Calculated properties

compound & space group & theory & remark & calculated band gap [eV] & experimental value \\
\hline
DyMo2O9Sb & C2/c & r²SCAN & 4f levels left out & 3.44 & - \\
AmLi5O6 & C2/m & HSE & - & 1.94 & - \\
Y2Cu2O5 & Pna21 & HSE & - & 3.61 & - \\
Li5RhO4 & P2/m & r²SCAN & - & 1.84 & - \\
CaCl6NaU & P-31c & HSE & - & 3.16 & - \\
C12H8Cl2CoN4 & Fdd2 & HSE & - & 3.33 & - \\
AlBr3 (aluminum bromide) & P21/c & HSE & - & 5.21 & - \\
GeLa4Sb2Te & P2/m & HSE & - & 0.00 & - \\
Cl6LiPbTl & P-31c & HSE & - & 2.79 & - \\
Cl6HPuRb2 & P-1 & r2SCAN+U & - & 1.98 & - \\
CsK2MnO8P2 & C2/m & HSE & - & 3.47 & - \\
Ga4La3Pt2 & C2/m & r²SCAN & - & 0.00 & - \\
La4Ti3O12 & R-3 & HSE & - & 4.57 & band gap = 3.95 eV (powder, diffuse reflectance onset) \\
AuCsI4O12 & P-1 & HSE & - & 3.42 & AuCsI4O12 (C2): band gap = 2.6 eV \\
BiO3Sr & R-3 & HSE & - & 1.32 & - \\
Tl2Np2TiSe6 & C2/m & HSE & - & 0.59 & - \\
Cu2PtSc2 & Immm & r²SCAN & - & 0.00 & - \\
Ca2LiNSe & P4/mmm & HSE & - & 1.85 & - \\
Gd(HF)(BF4)2F & P21/m & HSE & - & 9.47 & - \\
MgInGaTe4 & I-4 & HSE & - & 2.14 & - \\
NaTmGeO4 & Pnma & HSE & 4f levels left out & 5.55 & - \\
AgAmKTe3 & Cmcm & r2SCAN+rVV10 & - & 0.00 & - \\
CeRh & Cmcm & r²SCAN & - & 0.00 & band gap = 0 eV (a metal, no gap) \\
Ho2Mo3Si4 & P21/c & r²SCAN & 4f levels left out & 0.00 & - \\
Rb2VTe2S & P-1 & HSE & - & 1.90 & - \\
AsI6KTl2 & R3 & r2SCAN+rVV10 & - & 2.40 & - \\
Ca2H6Pd & I4/mmm & HSE & - & 0.00 & - \\
CuO8TbW2 & P-1 & HSE & 4f levels left out & 2.76 & - \\
N3YZr2 & I4/mmm & HSE & - & 0.00 & - \\
GeIn2Sr & P21/m & HSE & - & 0.00 & - \\
SrZn(SO4)2 & R-3 & HSE & - & 7.40 & - \\
CaNa2Se4Zn2 & C2/m & r2SCAN+rVV10 & - & 2.10 & - \\